With PBEsol+D4+SOC, we obtain for Au1 K4 Rb1 Sb2 (R3̄m) a minimum optical phonon frequency ω_min at the Γ point (imaginary modes negative) of 38.01 cm^-1.
Calculations on Pt1 S3 Se5 Ti3 (P3m1) with DFT (LDA) (remark: doubtful: it includes the strain energy of another functional's geometry) yield a formation energy of -1.12 eV atom⁻¹.
With DFT-r2SCAN, we obtain for O6 Sc2 Sn1 Zn1 (R3) a minimum optical phonon frequency ω_min at the Γ point (imaginary modes negative) of 113.3 cm^-1, an ε∞ (isotropic average) of 4.292, a long-wavelength refractive index n∞ averaged over polarisation directions of 2.072 and a signed birefringence (nε − nω) of -0.053.
Calculations on Al2 Ga1 N5 Tl2 (I4̄m2) with DFT-r2SCAN yield a volume of 13.1 A^3/atom.
With PET-MAD-S 1.6 (machine-learned potential), we obtain for ordered Si₀.₅Ge₀.₅ (P6̄m2) a lattice thermal conductivity at room temperature, averaged over x, y and z of 83.09 W/mK, a κ_lat ⊥ c at room temperature of 91.56 W/mK, a c-axis lattice thermal conductivity at room temperature of 66.17 W/mK and an average lattice thermal conductivity of the isotopically pure crystal at room temperature of 97.30 W/mK.
Calculations on Mn2 Se4 Si1 (Cmmm) with DFT-r2SCAN yield a formation energy of -0.67 eV atom⁻¹.
With TM, we obtain for Cu2 Ga1 Ti1 (Fm3̄m) a N(E) within ~0.2 eV of EF of 0.410 states/eV per atom and an average Fermi velocity of 5.070 10⁵ m/s.
Calculations on Cd1 Li4 N2 (R3̄m) with RPA@r2SCAN yield a formation energy of -0.33 eV atom⁻¹.
With DFT (LDA), we obtain for Au3 Cu5 (Cmmm) ((001) biaxial strain, ε = +1.2%) a N(E) within ~0.2 eV of EF of 0.280 states/eV per atom.
With DFT-HSE06, we obtain for Ba1 Cd1 Cl2 H2 O2 (P3m1) a volume of 18.2 A^3/atom.
With DFT-r2SCAN, we obtain for orthorhombic VIr a volume of 13.6 A^3/atom. Measurements on it find a volume of 13.67 Å³/atom (diffraction).
With r2SCAN+rVV10, we obtain for Ni2VPO7 (Cm) a volume of 10.9 A^3/atom.